At the rSCAN level, GeSi₃C₃Sn (No. 6) shows an electronic density of states near the Fermi level (within about 0.2 eV) of 0.081 states/eV per atom.
At the DFT-PBEsol level, ordered Ba₀.₅Ca₀.₅Ga₂O₄ (No. 44) ((001) biaxial strain, ε = +2%) shows a lattice parameter a of 8.358 Å, a lattice parameter b of 9.341 Å, a c-axis lattice parameter of 5.079 Å, a ρ_calc of 4.894 g/cm³, an avg. NN distance r_NN of 1.952 Å and a d_min(Ga–first shell) of 1.852 Å. Experimentally, Ba0.5Ca0.5Ga2O4 (Imm2) has a = 8.254, b = 9.208, c = 5.161 Å (293 K, diffraction, on the paper's own axes).
According to DFT-PBE, TiSiC₂ (No. 160) (+1.6% [0001] uniaxial strain, lateral dimensions fixed) has an electron effective mass of 0.83 m_e.
At the DFT-PBEsol level, Ge₃S₂Se (No. 164) shows a polycrystalline shear modulus in the Voigt-Reuss-Hill approximation of 51.88 GPa, a VRH Young's modulus of 124.8 GPa, a C11 of 135.4 GPa, a C12 of 28.41 GPa, a C13 of 46.94 GPa and a C33 of 115.4 GPa.
According to DFT-PBEsol, Ruddlesden-Popper strontium orthostannate (No. 139) ((001) biaxial strain, ε = +1%) has a lattice parameter a of 4.104 Å, a c-axis lattice parameter of 12.48 Å, a ρ_calc of 5.657 g/cm³, an avg. NN distance r_NN of 2.144 Å, a d_min(Sr–first shell) of 2.373 Å and a maximum distance from Sr to its first-shell neighbors of 2.373 Å. Experimentally, unstrained Sr2SnO4 (K2MgF4 type, I4/mmm) has a = 4.037, c = 12.53 Å.
According to r2SCAN+rVV10, V2TaNbO8 (Pm) (no spin) (remark: doubtful: it includes the strain energy of another functional's geometry) has a total energy referenced to the ferromagnetically initialised calculation of 681.6 meV per V atom.
According to DFT (r2SCAN), CoAl₂Cu (No. 187) has an electronic density of states near the Fermi level (within about 0.2 eV) of 0.500 states/eV per atom, a Fermi-surface average of v_F of 4.442 10⁵ m/s, an electron spin polarization in an energy window around E_F of -18.63 % and a maximum spin magnetic moment on a single atom of 0.891 Bohr magnetons.
At the DFT (LDA) level, ordered Cd₀.₅Zn₀.₅S (No. 156) (+3% (0001) biaxial strain, out-of-plane dimension fixed) shows a calculated smallest direct gap of 1.035 eV.